Calculated properties

RbLiCl2 (P3121)
functional: DFT (r2SCAN)
remark: without LO-TO splitting
top optical phonon: 410 cm⁻¹

FrLaO<sub>2</sub> (francium lanthanum oxide) (R-3m)
functional: DFT (r2SCAN)
remark: without LO-TO splitting
top optical phonon: 411 cm⁻¹

ScZr<sub>2</sub>O<sub>5</sub>Br (P2<sub>1</sub>/m)
functional: HSE06+D3
remark: without LO-TO splitting
top optical phonon: 759 cm⁻¹

zavaritskite (BiOF) (P4/nmm)
functional: hybrid DFT (HSE06)
remark: without LO-TO splitting
top optical phonon: 546 cm⁻¹

Li2PtSe2 (Cmc21)
functional: r2SCAN+rVV10
remark: without LO-TO splitting
top optical phonon: 340 cm⁻¹

Na<sub>5</sub>Mg<sub>2</sub>AlF<sub>12</sub> (sodium magnesium aluminum fluoride) (R3)
functional: DFT (r2SCAN)
remark: without LO-TO splitting
top optical phonon: 644 cm⁻¹

LiSbP2Se6 (P-31c, no. 163)
functional: DFT (r2SCAN)
remark: without LO-TO splitting
top optical phonon: 480 cm⁻¹

Ba<sub>8</sub>CaTe<sub>3</sub>O<sub>18</sub> (P2<sub>1</sub>/c)
functional: DFT (r2SCAN)
remark: without LO-TO splitting
top optical phonon: 722 cm⁻¹

NaCaSb (sodium calcium antimonide) (Pnma)
functional: r2SCAN+rVV10
remark: without LO-TO splitting
top optical phonon: 219 cm⁻¹

lithium orthothiostannate (Pnma)
functional: DFT (r2SCAN)
remark: without LO-TO splitting
top optical phonon: 469 cm⁻¹

lithium magnesium germanate (C2/m)
functional: DFT (r2SCAN)
remark: without LO-TO splitting
top optical phonon: 703 cm⁻¹

NiAsP (Cc)
functional: DFT (r2SCAN)
remark: without LO-TO splitting
top optical phonon: 422 cm⁻¹

tetragonal WO3 (P4/ncc)
functional: DFT (r2SCAN)
remark: without LO-TO splitting
top optical phonon: 1077 cm⁻¹

Ba<sub>4</sub>Ti<sub>3</sub>GeO<sub>12</sub> (R3m)
functional: DFT (r2SCAN)
remark: without LO-TO splitting
top optical phonon: 747 cm⁻¹

Bi2HgSe2Cl4 (Pnnm)
functional: DFT-PBEsol
remark: without LO-TO splitting
top optical phonon: 247 cm⁻¹

KBH4 (P63mc)
functional: DFT (r2SCAN)
remark: without LO-TO splitting
top optical phonon: 2412 cm⁻¹
experimental value: KBH4 (rock salt type, face-centred cubic, Fm-3m): highest zone-centre phonon 2305 cm⁻¹ (powder, Raman spectroscopy)